Simulation summary

Fe4Co3Pt [Im-3m] / PET-OMat-S (machine-learned potential) (remark: without LO-TO splitting) / highest optical phonon frequency at Γ 290 cm⁻¹
GaZn [P4/mmm, no. 123], keeping the AgZn lattice / r2SCAN (remark: without LO-TO splitting) / highest optical phonon frequency at Γ 144 cm⁻¹
AlB2-type ThNi$_{2}$ / PBEsol (remark: without LO-TO splitting) / highest optical phonon frequency at Γ 243 cm⁻¹
InBGaAl2As5 [R3m] / GFN1-xTB (tight binding) (remark: without LO-TO splitting) / highest optical phonon frequency at Γ 606 cm⁻¹
HfSiO$_{4}$ [Cmmm, no. 65], -0.75% [001] uniaxial strain / PBE (remark: without LO-TO splitting) / highest optical phonon frequency at Γ 834 cm⁻¹; vs experiment: unstrained HfSiO4 (I41/amd): highest zone-centre phonon 1018 cm⁻¹ (Raman spectroscopy)
HfTaSiGe [Pmm2, no. 25] / PET-OMAD-S (machine-learned potential) (remark: doubtful: it relaxed to a cell whose proportions differ from the given one's by over 8%; without LO-TO splitting) / highest optical phonon frequency at Γ 376 cm⁻¹
HfTi$_{3}$ [P4/mmm, no. 123] / PET-OMAD-S (machine-learned potential) (remark: without LO-TO splitting) / highest optical phonon frequency at Γ 210 cm⁻¹
Ga$_{3}$NP$_{2}$ [P3m1, no. 156] / PBE (remark: without LO-TO splitting) / highest optical phonon frequency at Γ 550 cm⁻¹
Si$_{2}$GeSn [P$\bar{4}$m2, no. 115] / revPBE (remark: without LO-TO splitting) / highest optical phonon frequency at Γ 364 cm⁻¹
TaWNi6 [P-6m2] / PET-OMat-S (machine-learned potential) (remark: without LO-TO splitting) / highest optical phonon frequency at Γ 261 cm⁻¹
γ-CuBr, +1.6% [110] uniaxial strain / LDA (remark: doubtful: the cell may not be fully relaxed; without LO-TO splitting) / highest optical phonon frequency at Γ 164 cm⁻¹; vs experiment: unstrained CuBr (F-43m): highest zone-centre phonon 135 cm⁻¹ (77 K, inelastic neutron scattering)
Ge$_{5}$Si$_{9}$ [R3m, no. 160] / PBEsol (remark: without LO-TO splitting) / highest optical phonon frequency at Γ 488 cm⁻¹